When rock-salt RbBr is calculated with PBEsol, the cell volume per atom is 40.0 Å³ per atom. When it is measured, the volume is 40.65 Å³/atom (diffraction).
When rock-salt TiN (at 3 GPa) is calculated with RPBE, the cell volume per atom is 9.7 Å³ per atom. As measured, TiN (Fm-3m) at ambient pressure has a volume of 9.49 Å³/atom (diffraction).
When LiCa3 [Pm-3m, no. 221] is calculated with PET-OMAD-S (machine-learned potential), the cell volume per atom is 36.4 Å³ per atom.
We ran PBEsol on rutile SnO2 (+3% biaxial strain in the (001) plane) and found that its cell volume per atom is 12.7 Å³ per atom. Measurements on unstrained SnO2 (P42/mnm) find a volume of 11.91 Å³/atom (diffraction).
We ran PBE on TaTiRu2 [P4/mmm, no. 123] and found that its cell volume per atom is 15.3 Å³ per atom.
We ran PBEsol on AlB2-type NbB2 (+1% uniaxial strain along [0001]) and found that its cell volume per atom is 9.1 Å³ per atom.
When Ruddlesden-Popper Ba2SnO4 is calculated with PET-OMAD-S (machine-learned potential), the cell volume per atom is 16.3 Å³ per atom. In the lab, it shows a volume of 16.17 Å³/atom (diffraction).
When Sn2ZnO3 [P-3m1] is calculated with r2SCAN, the cell volume per atom is 13.8 Å³ per atom.
When face-centered cubic Re is calculated with r2SCAN, the cell volume per atom is 14.8 Å³ per atom. Experimentally, Re (P63/mmc) has a volume of 14.71 Å³/atom (diffraction).
When antifluorite Rb2Se [Fm-3m] (+1.5% biaxial strain in the (001) plane) is calculated with MS2, the cell volume per atom is 44.1 Å³ per atom. Measurements on unstrained Rb2Se (Fm-3m) find a volume of 42.97 Å³/atom (diffraction).
We ran PET-OMat-S (machine-learned potential) on NiPtAl [I4mm, no. 107] and found that its cell volume per atom is 13.2 Å³ per atom.
We ran PBEsol on SnSi3 [P3m1, no. 156] and found that its cell volume per atom is 23.3 Å³ per atom.
When 3C-SiC (+1% biaxial strain in the (110) plane) is calculated with SCAN, the cell volume per atom is 10.5 Å³ per atom. When unstrained SiC (F-43m) is measured, the volume is 10.35 Å³/atom (diffraction).
When white tin (Sn) is calculated with PBEsol, the cell volume per atom is 26.9 Å³ per atom. Experiment gives Sn (I41/amd) a volume of 27.05 Å³/atom (diffraction).
When AgCuIn [F-43m, no. 216] is calculated with revPBE, the cell volume per atom is 20.7 Å³ per atom.
We ran r2SCAN on L12 Pt3In [Pm-3m] (-1.5% biaxial strain in the (001) plane) and found that its cell volume per atom is 16.0 Å³ per atom. As measured, unstrained Pt3In (Pm-3m) has a volume of 15.86 Å³/atom (diffraction).
When rock-salt BaSe [Fm-3m, no. 225] is calculated with SevenNet-0+D3(BJ) (machine-learned potential), the cell volume per atom is 35.6 Å³ per atom. When it is measured, the volume is 35.94 Å³/atom (diffraction).
When TiAl3-type TlPd3 [I4/mmm] is calculated with PET-OMAD-S (machine-learned potential), the cell volume per atom is 16.1 Å³ per atom. Measurements on it find a volume of 16.11 Å³/atom (diffraction).
We ran PBEsol on BaCd2P2 [P-3m1, no. 164] and found that its cell volume per atom is 24.8 Å³ per atom.
We ran LDA on RhRu [P3m1, no. 156] and found that its cell volume per atom is 13.2 Å³ per atom.
We ran PET-OMAD-S (machine-learned potential) on Ta2RuAl [I4/mmm, no. 139] (remark: doubtful: it relaxed to a cell whose proportions differ from the given one's by over 8%) and found that its cell volume per atom is 15.8 Å³ per atom.
We ran LDA on ε-ZrH2 (at 5 GPa) and found that its cell volume per atom is 8.5 Å³ per atom. In experiments on ZrH2 (I4/mmm) at ambient pressure, the volume is 9.09 Å³/atom (diffraction).
We ran GFN1-xTB (tight binding) on iodargyrite (AgI) and found that its cell volume per atom is 36.0 Å³ per atom. Experimentally, it has a volume of 34.03 Å³/atom (diffraction).
When alpha-AlF3 (at 10 GPa) is calculated with PBEsol, the cell volume per atom is 9.3 Å³ per atom. Experimentally, AlF3 (R-3c) at ambient pressure has a volume of 10.90 Å³/atom (diffraction).